Calculated properties

We ran PET-OMAD-S (machine-learned potential) on YBS3 (C2/m) (ε_biax = +2.25% in the (001) plane) (remark: without LO-TO splitting) and found that its highest zone-center phonon is 674 cm-1.
When AlHg2CuSe2S2 (Fmm2) is calculated with PET-OMAD-S (machine-learned potential), the bulk modulus is 64 GPa.
We ran DFT-PBEsol on NbTaHf2Ge2 (Immm) (remark: doubtful: it relaxed to a cell whose proportions differ from the given one's by over 8%) and found that its volume is 17.9 Å³/atom.
When CuInBi (P63mc) (on the lattice of AuInBi) is calculated with DFT-HSE06, the calculated band gap is 0.00 eV.
When Ag2ZnSnS3Se (P1) is calculated with DFT-r2SCAN, the lowest optical phonon at the zone centre (negative if imaginary) is 25.56 cm⁻¹.
We ran DFT-r2SCAN on WTi2Mg (P4/mmm) (remark: without LO-TO splitting) and found that its highest zone-center phonon is 293 cm-1.
We ran r2SCAN+D3(BJ) on Ag2KCsO4 (C2) ((001)-plane biaxial strain: -3%, cell clamped out of plane) (remark: without LO-TO splitting) and found that its highest zone-center phonon is 605 cm-1.
When Al3Ba3Ge2SbO14 (P321) is calculated with DFT-r2SCAN, the static dielectric constant is 9.3.
We ran rVV10 on Sn3GeS2Se6 (P3m1) (ε_biax = -0.8% in the (0001) plane) and found that its lowest optical phonon at the zone centre (negative if imaginary) is 15.74 cm⁻¹.
When HfZn2SiO6 (R3) is calculated with DFT-r2SCAN, the hole mass (harmonic mean over directions) is 2.996 m_e.
As measured, TaGe2 (P6222) has a volume of 15.79 Å³/atom (diffraction). We ran vdW-DF2 on tantalum digermanide (Fddd) and found that its volume is 18.1 Å³/atom.
When MgAgAl (Imma) is calculated with DFT-HSE06, the calculated band gap is 0.00 eV.